Computed values

Calculations on trigonal Te (P3121) (+1.5% biaxial strain in the (10-10) plane) with revPBE+D3(BJ) yield a mean atomic volume of 31.1 Å³ per atom. When unstrained Te (P3221) is measured, the volume is 33.77 Å³/atom (diffraction). With PBEsol0, we obtain for Hg5STe4 (R3m, no. 160) a calculated minimum direct energy gap of 0.592 eV. With PBEsol, we obtain for Al2GaAsSb2 (Imm2, no. 44) (P = 1.5 GPa) a maximum first-shell As–neighbour separation r_max of 2.493 Å and a volumetric change of -2.422 %. Calculations on SnGeS2 (Pmn21, no. 31) (keeping the SnGeSe2 lattice) with rev-vdW-DF2 yield an average nearest-neighbour interatomic distance of 2.540 Å and a mean distance between the sulfur site and the 3 closest atoms of 2.601 Å. With PBEsol, we obtain for Sb8Se3Te (P3m1, no. 156) ((0001) biaxial strain, ε = -2.4%) (remark: doubtful) a density of electronic states g(E) within roughly 0.4 eV on either side of the Fermi level of 0.412 states/eV per atom. With PBEsol, we obtain for GaLaAs (I-4m2, no. 119) ((100) biaxial strain, ε = -3%) a density of electronic states g(E) within roughly 0.2 eV on either side of the Fermi level of 0.343 states/eV per atom and a half-trace of the in-plane stress tensor (compression negative) of -2.981 GPa. Calculations on NiCdSeTe (Cm, no. 8) with r²SCAN yield a density of electronic states g(E) within roughly 0.4 eV on either side of the Fermi level of 0.718 states/eV per atom. Calculations on BaSe (Fm-3m) (on the lattice of BaTe) with LDA yield a G_VRH of 17.66 GPa, a modulus of elasticity (Hill average) of 41.26 GPa, a C11 of 45.29 GPa, a C12 of 8.44 GPa and a C44 of 17.17 GPa. Calculations on an ultrathin sheet of Ti3SeS5 (keeping the Hf3SeS5 lattice) with MS2 (remark: doubtful) yield an IP of 6.40 eV. With PET-OMAD-S (machine-learned potential), we obtain for TiTaNbRu3 (Amm2) a softest optical mode frequency at q = 0 (negative if unstable) of 72.86 cm-1. With PBE0@PBE, we obtain for W4S7Se (P3m1, no. 156) (+2.4% uniaxial strain parallel to [1-100]) a calculated minimum direct energy gap of 2.377 eV. Calculations on Al4AsSb3 (Cmmm, no. 65) (P = 4 GPa) with r²SCAN yield a maximum first-shell Al–neighbour separation r_max of 3.385 Å and a volumetric change of -5.443 %. With PBEsol, we obtain for a sheet of Bi2Se3 an IP of 5.93 eV. Calculations on InYN2 (R-3m, no. 166) with PBE yield a lattice parameter a of 3.443 Å, a unit-cell edge length c of 16.18 Å, a density ρ of 6.949 g/cm3 and an average nearest-neighbour interatomic distance of 2.402 Å. Calculations on NiFe2 (I4/mmm, no. 139) with BLYP yield a density of electronic states g(E) within roughly 0.2 eV on either side of the Fermi level of 0.747 states/eV per atom, an avg. Fermi velocity vF of 3.764 10⁵ m/s, a spin polarization near the Fermi level of -29.49 % and a maximum site-projected spin moment of 2.481 μB. Calculations on SbO2 (P42/mnm, no. 136) (keeping the BiO2 lattice) with TPSS yield a density of electronic states g(E) within roughly 0.2 eV on either side of the Fermi level of 0.347 states/eV per atom. Calculations on HfTiO4 (P-4m2) with MACE-MPA-0 (machine-learned potential) yield a mean atomic volume of 10.7 Å³ per atom. Calculations on cubic TaKO3 with PBEsol yield an average high-frequency dielectric constant of 5.459, a static refractive index n(0) averaged over directions of 2.336 and a birefringence Δn (ne − no) of 0.000. As measured, it has an electronic permittivity of 4.592 and a refractive index of 2.14 (single crystal, long-wavelength electronic limit n_inf, extrapolated). Calculations on TaNbP2 (Pmc21) with PBE yield a density ρ of 7.588 g/cm3, an average nearest-neighbour interatomic distance of 2.430 Å, a lattice parameter a of 3.424 Å, a lattice constant b of 6.519 Å, a unit-cell edge length c of 6.584 Å and a mean distance between the phosphorus site and the 4 closest atoms of 2.487 Å. With PBEsol, we obtain for VKTl2F6 (Fm-3m, no. 225) a density ρ of 5.941 g/cm3, an average nearest-neighbour interatomic distance of 2.228 Å, a lattice parameter a of 8.816 Å and a mean distance between the thallium site and the 12 closest atoms of 3.128 Å. Calculations on Al2CoRu (P4/mmm, no. 123) with LDA yield a mean atomic volume of 12.0 Å³ per atom. Calculations on Co3Ta (R-3m, no. 166) (P = 10 GPa) with PBE yield a calculated E_gap of 0.00 eV. Calculations on In2GaBP4 (Pm, no. 6) (strained +4.5% in shear between [010] and [001]) with PBE (remark: doubtful: the gap is so narrow that the bands may be inverted) yield a CBM effective mass of 0.40 m_0. Calculations on BiGaRu3Y (P-6m2, no. 187) with PBEsol yield a formation enthalpy of -0.02 eV/atom. Calculations on TaNb5C2N4 (C2/m) (-1.6% biaxial strain in the (010) plane) with PBE yield a density of electronic states g(E) within roughly 0.4 eV on either side of the Fermi level of 0.364 states/eV per atom, a strain energy Es of 10.39 meV atom⁻¹ and a half-trace of the in-plane stress tensor (compression negative) of -9.477 GPa. With r²SCAN, we obtain for GaAlAg2Se4 (Aem2, no. 39) (remark: doubtful: it includes the strain energy of another functional's geometry) a ΔE relative to the I-4 configuration of 55.60 meV atom⁻¹. With PBEsol, we obtain for Al3GaO6 (R-3, no. 148) (-3% uniaxial strain parallel to [0001]) a mean transverse strain ε_trans of 0.480 %. Calculations on Zr2NbGe6 (C222) (on the lattice of Ta2NbGe6) with PBE yield an average nearest-neighbour interatomic distance of 2.668 Å and a mean distance between the zirconium site and the 10 closest atoms of 2.817 Å. Calculations on Ge2SSe (R-3m, no. 166) with PBEsol yield a bulk modulus K of 69 GPa. Calculations on Al2AsSb (P3m1, no. 156) with GW (G0W0 from PBE) yield a calculated E_gap of 1.11 eV. With MEAM (force field), we obtain for hcp Mg (P63/mmc) (-2.4% biaxial strain in the (11-20) plane) a strain energy Es of 5.825 meV atom⁻¹ and a half-trace of the in-plane stress tensor (compression negative) of -1.677 GPa. With LDA, we obtain for Ti2InN (P63/mmc) (-2.25% uniaxial strain along [11-20]) a density of electronic states g(E) within roughly 0.2 eV on either side of the Fermi level of 0.480 states/eV per atom, a strain energy Es of 5.153 meV atom⁻¹ and an applied uniaxial stress (σ > 0 for tension) of -5.812 GPa.